Crystal, Symmetry, Functional, Share of its atoms other than O and H that dissolve or leave as gas at pH 0 and 0 V [%], "Volume of the solids with oxygen that it turns into at pH 0 and 0 V, over its own", Driving force to decompose in water at pH 0 and 0 V [eV per atom]
ZrTaN, P4/nmm, "a Pourbaix diagram (r2SCAN, with tabulated energies of ions and oxides)", 33, 1.8, 2.50